{"compound": "cubic AgSe", "space_group": "F-43m", "system": "neutral Se-on-Ag antisite defect (Se_{Ag}), simulation box of 32 atoms", "method": "PBE+D4", "N(E) within ~0.4 eV of EF [states/eV per atom]": 0.735}
{"compound": "YSe", "space_group": "Immm", "method": "GGA-PBEsol", "volume [Å^3/atom]": 23.0, "measured": "YSe (Fm-3m): volume = 23.19 Å³/atom (diffraction)"}
{"compound": "tetragonal SeS (selenium monosulfide)", "space_group": "P4/mmm", "system": "(001) slab, film thickness 8.2 Å", "method": "vdW-DF2", "N(E) within ~0.2 eV of EF [states/eV per atom]": 0.556}
{"compound": "Lu3InN4", "space_group": "C2/m", "system": "neutral In vacancy, 32-atom cell", "method": "r2SCAN meta-GGA", "total magnetization of the cell [Bohr magnetons]": 1.04, "maximum local spin moment [Bohr magnetons]": 0.157}
{"compound": "monoclinic AgP2 (silver diphosphide)", "space_group": "P21/c", "system": "(100) slab, film thickness 11.3 Å", "method": "PBE+D3", "ionization energy [eV]": 3.76}
{"compound": "(001)-oriented orthorhombic nickel monosilicide surface", "space_group": "Pnma", "system": "film thickness 11.0 Å", "method": "GGA-PBEsol", "vacuum work function [eV]": 4.47, "measured": "NiSi (Pnma): work function = 4.82 eV"}
{"compound": "trigonal Sn2S3Te", "space_group": "P3m1", "system": "neutral Sn vacancy (V_{Sn}) (next to 6 S), simulation box of 24 atoms", "method": "r²SCAN+D3(BJ)", "remark": "doubtful: the cell, or its vacuum, may be too small for this result", "N(E) within ~0.4 eV of EF [states/eV per atom]": 0.236}
{"compound": "trigonal AlInI6O18", "space_group": "P3", "method": "PBEsol+D3(BJ)", "remark": "doubtful: it includes the strain energy of another functional's geometry", "ΔHf [eV per atom]": -0.75}
{"compound": "(110)-oriented tetragonal SnSiC2 surface", "space_group": "I-42d", "system": "film thickness 5.0 Å", "method": "GGA-PBE", "computed Eg [eV]": 0.00}
{"compound": "Pb4C3Ge", "space_group": "P-4m2", "system": "B substituting for C (site 1 of 2), 8.33% B", "method": "r2SCAN meta-GGA", "remark": "doubtful: the average over energy may be far from the value at the Fermi level itself, and can even change the other way", "N(E) within ~0.4 eV of EF [states/eV per atom]": 0.157}
{"compound": "trigonal Mg3Zn2CdTe6", "space_group": "P31m", "method": "MACE-MPA-0 (machine-learned potential)", "ΔHf [eV per atom]": -0.69}
{"compound": "(111)-oriented L12 Ag3In surface", "system": "film thickness 4.8 Å", "method": "GGA-PBE", "vacuum work function [eV]": 4.22}
{"compound": "NaLiTa2O6", "space_group": "R3", "method": "GGA-PBEsol", "ΔHf [eV per atom]": -2.80}
{"compound": "hafnon (hafnium orthosilicate)", "system": "neutral O vacancy (V_{O}), 36-atom supercell, elemental reference states", "method": "r2SCAN meta-GGA", "formation energy E_f [eV]": 6.19}
{"compound": "trigonal CdZnO2", "space_group": "P3m1", "system": "Al-for-Zn substitution (Al_{Zn}), -2.4% biaxial strain in the (0001) plane (indexed on the ordered cell), 1 in 9", "method": "PET-OMat-S+D3(BJ) (machine-learned potential)", "ΔE_sub [eV]": -3.73}
{"compound": "Cd3In2GeO8", "space_group": "Cm", "method": "GGA-PBEsol", "computed Eg [eV]": 0.28}
{"compound": "cubic SrF2", "space_group": "Fm-3m", "system": "(311) surface, 10.6 Å film", "method": "HSE06@PBE", "computed Eg [eV]": 7.38}
{"compound": "tetragonal CaLa2S4 (calcium lanthanum sulfide)", "space_group": "I-42d", "system": "Se-for-S substitution (Se_{S}), substitution level 1/16", "method": "r2SCAN meta-GGA", "unit-cell edge length a [angstrom]": 8.709, "lattice constant c [angstrom]": 8.775, "average bond length at the dopant site (9 nearest neighbors) [angstrom]": 3.165, "relative variation of the volume per atom [%]": 0.837}
{"compound": "BiSb3S3Te3", "space_group": "Cm", "system": "neutral Te vacancy (next to 3 Sb), 30-atom cell, from the pure elements", "method": "PBE+D3(BJ)", "formation energy E_f [eV]": 1.45}
{"compound": "(10-10)-oriented wurtzite zinc(II) oxide surface", "system": "film thickness 11.2 Å", "method": "r2SCAN meta-GGA", "ionization energy [eV]": 5.99, "measured": "ionisation energy = 7.82 eV ((10-10) face)"}
{"compound": "(10-10)-oriented delta′-niobium mononitride surface", "system": "film thickness 12.8 Å", "method": "GGA-PBEsol", "N(E) within ~0.2 eV of EF [states/eV per atom]": 0.443}
{"compound": "Pt2GeSi", "system": "(010)-cut slab, thickness: approx. 12 Å, indexing: ordered cell, substitution: Pb for outermost Ge", "method": "GGA-PBE", "average nearest-neighbor distance [angstrom]": 2.447, "thickness d from the bottommost to the topmost atom [angstrom]": 11.54, "first-neighbor distance from a substitutional site to the film's host atoms [angstrom]": 2.877}
{"compound": "FeB-type hafnium monosilicide", "system": "neutral O at an interstitial site (O_{i}), 32-site supercell, μ_Si at the Si-rich limit", "method": "SevenNet-0 (machine-learned potential)", "formation energy E_f [eV]": -2.40}
{"compound": "(110)-oriented tetragonal TiVMnFe surface", "space_group": "P4mm", "system": "film thickness 4.1 Å", "method": "GGA-PBEsol", "remark": "doubtful", "vacuum work function [eV]": 4.49}
{"compound": "orthorhombic W2S3Te", "space_group": "Pmn21", "method": "GGA-PBE", "computed Eg [eV]": 0.69}
{"compound": "hexagonal TiAl5", "space_group": "P-62m", "method": "MACE-MPA-0 (machine-learned potential)", "volume [Å^3/atom]": 16.2}
{"compound": "hexagonal BN (boron nitride)", "space_group": "P-6m2", "method": "GLLB-SC", "conduction-band effective mass [m_e]": 0.81}
{"compound": "hexagonal Mg2Sc", "space_group": "P63/mmc", "system": "Ag-for-Mg substitution (Ag_{Mg}), substitution level 1/16", "method": "r2SCAN meta-GGA", "N(E) within ~0.4 eV of EF [states/eV per atom]": 0.955}
{"compound": "rhombohedral V3Sb2", "space_group": "R-3m", "method": "rev-vdW-DF2", "N(E) within ~0.4 eV of EF [states/eV per atom]": 0.813}
{"compound": "orthorhombic LaYAl2O6", "space_group": "Imm2", "system": "Pb-for-Al substitution (Pb_{Al}), substitution level 1/8", "method": "GGA-PBE", "ΔE_sub [eV]": 8.86}
{"compound": "cubic NbO (niobium monoxide)", "space_group": "Pm-3m", "method": "r2SCAN meta-GGA", "ΔHf [eV per atom]": -2.22, "measured": "formation enthalpy = -406 kJ/mol, or -2.1 eV/atom (298 K)"}
{"compound": "alpha-Sn", "space_group": "Fd-3m", "method": "DFT-LDA", "N(E) within ~0.4 eV of EF [states/eV per atom]": 0.088}